First-principles data

[PBEsol] tetragonal perovskite BaO3Ti (remark: doubtful): volume = 12.8 Å3/atom [observed: volume = 12.86 Å³/atom (diffraction)]
[MACE-MPA-0 (machine-learned potential)] La2ScAlO6 [P4/mmm]: volume = 12.3 Å3/atom